1. trigonal MgHg5S2Te4 [P3m1, No. 156], +2.4% biaxial strain in the (0001) plane, other dimensions held: HSE06 calculated Eg 0.00 eV
2. hexagonal Re2GaC [P6_3/mmc, No. 194]: HSE12 calculated Eg 0.00 eV
3. monoclinic Ge2Sb2Se5 [Cm, No. 8], +1% uniaxial strain along [100]: PBEsol calculated Eg 0.00 eV
4. hexagonal CsCdCO3F [P-6m2, No. 187]: HSE06@PBE calculated Eg 3.19 eV
5. C3H5N9 [P-1]: HSE06+D3 calculated Eg 4.64 eV
6. AlI2Br [C2/m]: HSE06+D3 calculated Eg 4.35 eV
7. O [P41212], at 6 GPa: HSE06+D3(BJ) calculated Eg 2.41 eV
8. GaB3N2P2, sheet, -1% uniaxial strain in its plane, at right angles to a shortest lattice vector: PBEsol calculated Eg 1.49 eV
9. W2CoCuAl4 [R-3m]: HSE06 calculated Eg 0.00 eV
10. tetragonal ScPt5As [P4/mmm, No. 123]: WC calculated Eg 0.00 eV
11. CrVO4-type GaPO4 [Cmcm], on the lattice of AlPO4: evGW0@r2SCAN calculated Eg 6.95 eV [experiment: unstrained GaPO4 (P3121): band gap 7.1 eV]
12. monoclinic SrMgAg2Au3 [C2, No. 5]: HSE06 calculated Eg 0.00 eV